DFT results

compound & symmetry & case & theory & average volume per atom [Å^3/atom] & lab value \\
\hline
monoclinic ZnCdMgTe2Se & C2, monoclinic & - & PBEsol+D3(BJ) & 28.4 & - \\
orthorhombic AlTaHf2C4 & Pmmm, orthorhombic & - & r²SCAN & 11.6 & - \\
trigonal In2Te & P-3m1, trigonal & - & GGA-PBEsol & 29.6 & - \\
cubic GaMo6Ge & Pm-3, cubic & - & TM & 15.0 & - \\
orthorhombic K3FrBr4 & Cmmm, orthorhombic & - & HSE & 41.1 & - \\
tetragonal Mn2B & I4/mcm, tetragonal & - & HSE03 & 8.4 & volume = 9.29 Å³/atom (diffraction) \\
orthorhombic CdCu2GeSe2Te2 & Fmm2, orthorhombic & - & optPBE-vdW & 27.2 & - \\
cubic In3Ca & Pm-3m, cubic & - & HSE & 26.1 & - \\
trigonal Pb2SiGe3 & P3m1, trigonal & - & HSE & 28.0 & - \\
hexagonal Ca3SeC3 & P-6m2, hexagonal & - & SevenNet-l3i5 (machine-learned potential) & 19.2 & - \\
Sc3Pt2Al & Immm & -2% biaxial strain in the (001) plane & MACE-MPA-0 (machine-learned potential) & 18.8 & - \\
NiCuTe & F-43m & at 15 GPa & SevenNet-l3i5 (machine-learned potential) & 15.0 & - \\
orthorhombic PtRuMoTi & Pmmm, orthorhombic & - & r²SCAN & 14.9 & - \\
orthorhombic MoNbS4 & Amm2, orthorhombic & - & r²SCAN+D3(BJ) & 18.7 & - \\
hexagonal AlSb & P63/mmc, hexagonal & +2% isotropic strain within the (0001) plane & HSEsol & 23.0 & unstrained AlSb (F-43m): volume = 28.86 Å³/atom (diffraction) \\
orthorhombic W4Si3C & Fmm2, orthorhombic & - & PET-MAD-S 1.6 (machine-learned potential) & 13.9 & - \\